DFT results

monoclinic In3AlSb3As in Cm by hybrid DFT (HSE06) → calculated VBM–CBM gap 0.68 eV
monoclinic ZrSnS4 in P2/m by HSE06+D3(BJ) → calculated VBM–CBM gap 0.59 eV
triclinic Mg3Hf4Zr2 in P-1 by hybrid DFT (HSE06) → volume 23.1 Å³/atom
orthorhombic BiSbIn2O6 in Pmn21, -1% [001] uniaxial strain by optB88-vdW → E_strain 0.567 meV/atom, tension-positive uniaxial stress -1.258 GPa
tetragonal AgCd2InS4 in I-42m, (001) in-plane biaxial strain of -4.5% by r2SCAN+D3(BJ)-ATM → lowest ω_opt(Γ) (< 0 if imaginary) 34.71 cm-1
monoclinic Cd2MgSTe2 in Cm by PET-OMAD-S (machine-learned potential) (remark: without LO-TO splitting) → highest optical phonon frequency at Γ 333 cm-1
monoclinic Si3GeC6 in Cm, (100) in-plane biaxial strain of +0.75% by hybrid DFT (HSE06) → calculated VBM–CBM gap 1.47 eV
triclinic YInSiGeO7 in P1 by DFT (PBEsol) → volume 12.9 Å³/atom
orthorhombic MgCdZn3Se5 in Imm2 by MACE-MPA-0 (machine-learned potential) → lowest ω_opt(Γ) (< 0 if imaginary) 39.33 cm-1
hexagonal TaRuCo in P63/mmc by MS2 → calculated VBM–CBM gap 0.00 eV
orthorhombic K2PtS2 in Cmc21 by DFT (r2SCAN) → lowest ω_opt(Γ) (< 0 if imaginary) 21.40 cm-1, mean high-frequency relative permittivity 4.848, n∞ (orientational average) 2.202
rhombohedral Sn3N4 in R-3m by r2SCAN0 → calculated minimum vertical band gap 1.815 eV; vs experiment: Sn3N4 (Fd-3m): band gap = 1.6 eV (powder, soft X-ray absorption and emission spectroscopy)